[PBEsol] La2MnAlSe6 (Fm-3m): V/N = 23 Å³ per atom
[r2SCAN] MgV2O4 (I41/amd), at 2.5 GPa: V/N = 10 Å³ per atom; vs measured: MgV2O4 (Fd-3m) at ambient pressure: volume 10.66 Å³/atom (diffraction)
[PBEsol] LaCoO3 (Imma), at 3 GPa: V/N = 11 Å³ per atom; vs measured: LaCoO3 (Pm-3m) at ambient pressure: volume 11.15 Å³/atom (diffraction)
[CHGNet 0.3.0 (machine-learned potential)] NpRh2Ge2 (I4/mmm, no. 139), +0.5% biaxial strain in the (110) plane: V/N = 18 Å³ per atom
[r2SCAN] SnGeC4 (Cm, no. 8): V/N = 12 Å³ per atom
[mBEEF] TlIF6 (R-3m, no. 166): V/N = 19 Å³ per atom
[r2SCAN+SOC] MoPtGa (Cmmm, no. 65), +2% uniaxial strain along [100]: V/N = 15 Å³ per atom
[WC] Pd3Cu3Au2 (Cmmm, no. 65), +2% biaxial strain in the (001) plane: V/N = 14 Å³ per atom
[MACE-MPA-0 (machine-learned potential)] CaIn2Bi2 (P63/mmc, no. 194): V/N = 35 Å³ per atom
[PBEsol] IrAsTe (Pmn21, no. 31): V/N = 20 Å³ per atom
[PET-OMat-S (machine-learned potential)] NbW2Ge2Si4 (Fmm2, no. 42), -0.75% uniaxial strain along [010]: V/N = 15 Å³ per atom
[SevenNet-l3i5 (machine-learned potential)] SrCaLa4O8 (Amm2, no. 38): V/N = 17 Å³ per atom
[r2SCAN] UBiTe (P4/nmm), +2% biaxial strain in the (001) plane: V/N = 32 Å³ per atom
[PBEsol] SrMg2Te3 (P-3m1, no. 164): V/N = 29 Å³ per atom
[HSE06] HfPt2Al (Fm-3m, no. 225): V/N = 17 Å³ per atom
[PBEsol] Ti4MoGeSi2 (Imm2, no. 44), +2.4% biaxial strain in the (001) plane: V/N = 15 Å³ per atom